Computed values

| Crystal | Symmetry | Case | Functional | Remark | Result | measured |
|---|---|---|---|---|---|---|
| half-Heusler ScRhTe | - | +2.25% biaxial strain in the (001) plane | GGA-PBEsol | - | volume 21 Å³/atom | - |
| B₂AsSb | R3m | +3% uniaxial strain along [1-100], other dimensions held | HSE | - | calculated smallest direct gap 1.686 eV | - |
| GePb₂SiC₃Sn | P1 | - | PET-OMat-S (machine-learned potential) | - | transverse speed of sound in a polycrystal 2.710 km/s; elastic Debye temperature 337.5 K | - |
| Be₃HgS₃Se | P3m1 | - | SevenNet-0+D3(BJ) (machine-learned potential) | - | formation energy -0.7 eV/atom | - |
| Ti₃SO₅ | P31m | - | GFN1-xTB (tight binding) | without LO-TO splitting | highest zone-center phonon frequency 525 cm-1 | - |
| GeSi₃ | Pmmn | +3% biaxial strain in the (001) plane, other dimensions held | r²SCAN | - | mean distance to the nearest neighbour 2.407 Å; shortest distance from Ge to its first shell of neighbours 2.442 Å; longest distance from Ge to its first shell of neighbours 2.455 Å | - |
| SbGaS₃ | R3c | - | HSE | - | hole mass (harmonic mean over directions) 0.583 m_e | - |
| Pb₃STe₂ | P3̄m1 | - | HSE | - | calculated band gap 1.0 eV | - |
| CdZnSeTe | P3m1 | - | HSE | - | calculated band gap 1.1 eV | - |
| NaBC | P6₃/mmc | - | r²SCAN | - | volume 9 Å³/atom | - |
| Li₂B₂STe₂Se | C2 | - | PET-MAD-S 1.6 (machine-learned potential) | - | lowest optical phonon at the zone centre (negative if imaginary) 85.31 cm⁻¹ | - |
| YNbO₄ | C2/m | - | HSE06+BSE | - | binding energy of the lowest direct exciton 1.136 eV; energy of the lowest bright exciton 4.417 eV; refractive index at 589 nm with excitons 2.117 | - |
| TaPt | R3̄m | - | EAM (force field) | - | volume 16 Å³/atom | - |
| ZnTe | P6422 | +2.25% uniaxial strain along [0001] | WC | without LO-TO splitting | highest zone-center phonon frequency 195 cm-1 | unstrained ZnTe (zinc blende, F-43m): highest zone-centre phonon = 177 cm⁻¹ (single crystal, 300 K, off-resonance Raman) |
| CdScS2 | R-3m | - | HSE | - | calculated band gap 0.0 eV | - |
| TaNi₃Al₂ | P4/mmm | on the lattice of TaIr3Al2 | GGA-PBEsol | - | phonon-limited resistivity at 300 K 26 μΩ cm | - |